1. orthorhombic BiCaLi (Pnma): G0W0 with spin-orbit coupling calculated band gap 1.02 eV
2. CuMg2GaS4 (Pmn21), temperature: 300: r2SCAN lattice thermal conductivity in its best direction at 300 K by the Boltzmann equation in r2SCAN 5.83 W/(m K), mean lattice thermal conductivity with one isotope of each element at 300 K by the Boltzmann equation in r2SCAN 5.60 W/(m K), share of the heat-carrying phonons' scattering that is by four-phonon collisions at 300 K by the Boltzmann equation in r2SCAN 12.0 %, free path beyond which half of the heat is carried at 300 K by the Boltzmann equation in r2SCAN 110.8 nm, lattice thermal conductivity along a at 300 K by the Boltzmann equation in r2SCAN 5.78 W/(m K), lattice thermal conductivity along b at 300 K by the Boltzmann equation in r2SCAN 5.06 W/(m K)
3. orthorhombic Zn₂NI (Pnma), temperature: 300, mass of: N, mass: 65.0: Boltzmann equation in the hybrid HSE06, with N's mass set to 65 share of the lattice thermal conductivity that is tunnelling between modes at 300 K by the Boltzmann equation in HSE06, with one element's mass changed 26.63 %, share of the heat-carrying phonons' scattering that is by four-phonon collisions at 300 K by the Boltzmann equation in HSE06, with one element's mass changed 33.1 %, free path beyond which half of the heat is carried at 300 K by the Boltzmann equation in HSE06, with one element's mass changed 2.6 nm, lattice thermal conductivity along a at 300 K by the Boltzmann equation in HSE06, with one element's mass changed 1.19 W/(m K), lattice thermal conductivity along b at 300 K by the Boltzmann equation in HSE06, with one element's mass changed 1.42 W/(m K), lattice thermal conductivity along c at 300 K by the Boltzmann equation in HSE06, with one element's mass changed 1.02 W/(m K)
4. Zr3MnOs2 (P4/mmm): r²SCAN, with independent particles film's extinction coefficient k at 193 nm 2.77, film's refractive index n at 193 nm 1.55, thickness for an optical density of 3 at 193 nm 39 nm
5. cubic ordered BeTe₀.₇₅Se₀.₂₅ (P-43m), temperature: 300: Boltzmann equation in r²SCAN+rVV10 mean lattice thermal conductivity at 300 K by the Boltzmann equation in r2SCAN 43.63 W/(m K), lattice thermal conductivity in its worst direction at 300 K by the Boltzmann equation in r2SCAN 43.63 W/(m K), ratio of the best direction's lattice thermal conductivity to the worst's at 300 K by the Boltzmann equation in r2SCAN 1.00, mean width of the phonons, as a share of their frequency, at 300 K by the Boltzmann equation in r2SCAN 0.30 %, share of the lattice thermal conductivity that is tunnelling between modes at 300 K by the Boltzmann equation in r2SCAN 0.00 %
6. tetragonal ZrTe₄ (P4/mcc): Boltzmann equation in r²SCAN+rVV10 (remark: without scattering by electrons; metallic, and in good metals electrons carry most of the heat; the lattice part leaves out scattering by electrons, so may be too high) electronic thermal conductivity by Wiedemann Franz at 300 K (r2SCAN) 8.10 W/(m K), ratio of the best direction's lattice thermal conductivity to the worst's at 300 K by the Boltzmann equation in r2SCAN 1.62, lattice thermal conductivity in its worst direction at 300 K by the Boltzmann equation in r2SCAN 3.82 W/(m K), mean lattice thermal conductivity in r2SCAN with dispersion forces at 300 K 4.6 W/(m K)
7. tetragonal Pd₂YO₄ (I4₁/a): phonons alone in r²SCAN, at 300 K mean free path of electrons at 300 K 9.1 nm
8. orthorhombic La₃As₂S (Immm): r2SCAN density 5.83 g/cm³, energy above competing phases -4 meV/atom, states at Fermi level 0.30 per eV per atom
9. orthorhombic Pt₂YSi (Pnma): r2SCAN net magnetic moment 0.00 μB per atom
10. orthorhombic SnCa₂O₄ (Pbam), bands: hse06, direction: fastest, kelvin: 300, field: 300, length: 50, mass: 0.4: ensemble Monte Carlo (on r²SCAN's valleys corrected by HSE06, with an input set by hand) (remark: with an input chosen by hand) maximum drift velocity of electrons 1.91 10⁷ cm/s, field at which electrons reach 90% of their maximum velocity 580 kV/cm, field at the electrons' peak velocity 790 kV/cm, fall of the electrons' velocity between the field of its maximum and twice that field 24 %, drift velocity of electrons at 300 kV/cm 1.23 10⁷ cm/s, mean energy of electrons at 300 kV/cm 0.071 eV
11. Nb3Se4 (P63/m): LDA net magnetic moment 0.00 μB per atom
12. C54-TiSi₂: the RPA on formation and cohesion (on r²SCAN's orbitals) cohesive energy by the RPA 4.97 eV per atom
13. orthorhombic GaPtGe (Pnma): r2SCAN ratio of the second-greatest to the greatest of the three principal plasma energies 0.90, share of sunlight that a flat surface absorbs 31 %, transmittance of daylight through a film 10 nm thick 22 %, plasmonic quality −ε1/ε2 at 633 nm 0.52, reflectance at 633 nm 66 %, contrast of the reflectance between polarisations at 633 nm 19 points
14. monoclinic HgCu₂SiTeS₃ (Cm): r2SCAN formation energy -0.38 eV per atom
15. orthorhombic BiSrO₂Cl (Cmcm): r²SCAN+rVV10 formation energy -2.30 eV per atom
16. orthorhombic SrLiAs (Pnma): HSE06 lattice thermal conductivity along a at 300 K by the Boltzmann equation in HSE06 2.29 W/(m K), lattice thermal conductivity along b at 300 K by the Boltzmann equation in HSE06 3.41 W/(m K), lattice thermal conductivity along c at 300 K by the Boltzmann equation in HSE06 1.91 W/(m K), free path beyond which half of the heat is carried at 300 K by the Boltzmann equation in HSE06 16.4 nm, mean lattice thermal conductivity with one isotope of each element at 300 K by the Boltzmann equation in HSE06 2.55 W/(m K), share of the heat-carrying phonons' scattering that is by four-phonon collisions at 300 K by the Boltzmann equation in HSE06 13.0 %
17. (100)-oriented cubic Ga₅Sc₃O₁₂ surface (Ia-3d): r2SCAN surface energy 1.43 J/m²
18. Co8N (Fm-3m), (110) surface: r2SCAN work function 4.52 eV
19. rhombohedral Bi₂Sb₂Te₃ (R-3m): r²SCAN+rVV10, at 300 K with vibrations volume at 300 K with vibrations by r2SCAN 33.86 Å³ per atom
20. orthorhombic ordered Cd₀.₅Zn₀.₅Se₀.₅S₀.₅ (I2₁2₁2₁): HSE06 calculated band gap 2.16 eV [experiment: Cd0.5Zn0.5Se0.5S0.5 (wurtzite, P63mc): band gap 2.43 eV (film, 300 K, optical transmission)]
21. (0001)-oriented rhombohedral Rh₄Sc₃Li surface (R-3m): r2SCAN work function 3.39 eV
22. Ti3Ga2Al3 (Pmmm): isotropic Eliashberg theory in r²SCAN superconducting temperature by isotropic Eliashberg theory in r2SCAN, with any correction for spin-orbit coupling 0.0 K
23. trigonal Ti₉O₂N₄ (P-3c1): r2SCAN calculated band gap 0.00 eV
24. rhombohedral ordered YMg₁.₅Zn₁.₅ (R3m): isotropic Eliashberg theory in r²SCAN superconducting temperature by isotropic Eliashberg theory 0.0 K